Within r²SCAN+rVV10 shifted to the HSE06 gap, Mg$_2$Sb$_2$Sr (P$\bar{3}$m1, No. 164) is found to have a long-wavelength index of refraction of 2.96, a high-frequency dielectric constant of 8.78, a real refractive index (589 nm) of 3.53, a Δn (long-wavelength limit) of 0.034, an optical birefringence at 589 nm of 0.060 and a direct absorption onset at α = 1 μm⁻¹ of 2.39 eV.

Within r²SCAN+rVV10 shifted to the HSE06 gap, C$_{20}$H$_{16}$Br$_2$ (P$\bar{1}$, No. 2) is found to have a long-wavelength index of refraction of 1.88, a high-frequency dielectric constant of 3.54, a real refractive index (589 nm) of 1.95, a Δn (long-wavelength limit) of 0.353, an optical birefringence at 589 nm of 0.421 and an Abbe's number of 17.

Within r²SCAN shifted to the HSE06 gap, AuRhO2 (P63/mmc) is found to have a long-wavelength index of refraction of 3.11, a high-frequency dielectric constant of 9.70, a real refractive index (589 nm) of 3.61, a Δn (long-wavelength limit) of 0.237, an optical birefringence at 589 nm of 0.343 and a direct absorption onset at α = 1 μm⁻¹ of 2.55 eV.

HgS$_4$Y$_2$ (Fd$\bar{3}$m, No. 227) was studied in r²SCAN+rVV10 shifted to the HSE06 gap, where its long-wavelength index of refraction equals 2.51, its high-frequency dielectric constant equals 6.31, its real refractive index (589 nm) equals 2.64, its direct absorption onset at α = 1 μm⁻¹ equals 1.28 eV, its calculated absorption edge offset above E$_g$ equals 0.04 eV and its direct absorption onset at α = 10 μm⁻¹ equals 3.20 eV.

2H-silicon was studied in r²SCAN shifted to the HSE06 gap, where its long-wavelength index of refraction equals 3.35, its high-frequency dielectric constant equals 11.2, its real refractive index (589 nm) equals 3.78, its Δn (long-wavelength limit) equals 0.109, its optical birefringence at 589 nm equals 0.203 and its direct absorption onset at α = 1 μm⁻¹ equals 2.60 eV. In the lab, Si (Fd-3m) shows a refractive index of 3.5 (typical value) and an electronic permittivity of 11.85.

Within r²SCAN+rVV10 shifted to the HSE06 gap, arsenic oxychloride (AsOCl) (P2$_1$/c, No. 14) is found to have a long-wavelength index of refraction of 1.95, a high-frequency dielectric constant of 3.80, a real refractive index (589 nm) of 2.02, a Δn (long-wavelength limit) of 0.411, an optical birefringence at 589 nm of 0.506 and an Abbe's number of 17.

Within r²SCAN shifted to the HSE06 gap, jeppeite (potassium hexatitanate) is found to have a long-wavelength index of refraction of 2.10, a high-frequency dielectric constant of 4.43, a real refractive index (589 nm) of 2.17, a Δn (long-wavelength limit) of 0.108, an optical birefringence at 589 nm of 0.120 and an Abbe's number of 23.

Within r²SCAN+rVV10 shifted to the HSE06 gap, tin(IV) selenite (Sn(SeO$_3$)$_2$) (R3, No. 146) is found to have a long-wavelength index of refraction of 1.88, a high-frequency dielectric constant of 3.53, a real refractive index (589 nm) of 1.92, a Δn (long-wavelength limit) of 0.178, an optical birefringence at 589 nm of 0.191 and an Abbe's number of 33.

Mg$_6$MnNiO$_8$ (P4/mmm, No. 123) was studied in r²SCAN+U shifted to the HSE06 gap, where its long-wavelength index of refraction equals 1.79, its high-frequency dielectric constant equals 3.21, its real refractive index (589 nm) equals 1.82, its Δn (long-wavelength limit) equals 0.029, its optical birefringence at 589 nm equals 0.035 and its Abbe's number equals 43.

AuCs$_2$F$_6$Rb (Fm$\bar{3}$m, No. 225) was studied in r²SCAN shifted to the HSE06 gap, where its long-wavelength index of refraction equals 1.59, its high-frequency dielectric constant equals 2.52, its real refractive index (589 nm) equals 1.62, its Abbe's number equals 17, its direct absorption onset at α = 1 μm⁻¹ equals 3.11 eV and its calculated absorption edge offset above E$_g$ equals 0.00 eV.

Within r²SCAN+rVV10 shifted to the HSE06 gap, BaTe2 (I4/mcm) is found to have a long-wavelength index of refraction of 2.73, a high-frequency dielectric constant of 7.46, a real refractive index (589 nm) of 3.30, a Δn (long-wavelength limit) of 0.531, an optical birefringence at 589 nm of 0.923 and a direct absorption onset at α = 1 μm⁻¹ of 2.01 eV.

Within r²SCAN+rVV10 shifted to the HSE06 gap, aluminum selenide (Al$_2$Se$_3$) (P2$_1$/c, No. 14) is found to have a long-wavelength index of refraction of 2.29, a high-frequency dielectric constant of 5.25, a real refractive index (589 nm) of 2.40, a Δn (long-wavelength limit) of 0.038, an optical birefringence at 589 nm of 0.055 and an Abbe's number of 17.

Within r²SCAN+rVV10 shifted to the HSE06 gap, C$_3$H$_6$KNO$_5$ (P2$_1$/c, No. 14) is found to have a long-wavelength index of refraction of 1.57, a high-frequency dielectric constant of 2.48, a real refractive index (589 nm) of 1.59, a Δn (long-wavelength limit) of 0.078, an optical birefringence at 589 nm of 0.080 and an Abbe's number of 56.

AuS$_3$SrY (Cmcm, No. 63) was studied in r²SCAN shifted to the HSE06 gap, where its long-wavelength index of refraction equals 2.53, its high-frequency dielectric constant equals 6.42, its real refractive index (589 nm) equals 2.71, its Δn (long-wavelength limit) equals 0.055, its optical birefringence at 589 nm equals 0.069 and its direct absorption onset at α = 1 μm⁻¹ equals 2.68 eV.

Within r²SCAN shifted to the HSE06 gap, CsF$_7$K$_2$Mg$_2$ (I4/mmm, No. 139) is found to have a long-wavelength index of refraction of 1.45, a high-frequency dielectric constant of 2.11, a real refractive index (589 nm) of 1.46, a Δn (long-wavelength limit) of 0.000, an optical birefringence at 589 nm of 0.000 and an Abbe's number of 100.

Within r²SCAN+rVV10 shifted to the HSE06 gap, NSeSn (P2$_1$/c, No. 14) is found to have a long-wavelength index of refraction of 3.30, a high-frequency dielectric constant of 10.9, a real refractive index (589 nm) of 4.85, a Δn (long-wavelength limit) of 1.296, an optical birefringence at 589 nm of 2.936 and a direct absorption onset at α = 1 μm⁻¹ of 1.49 eV.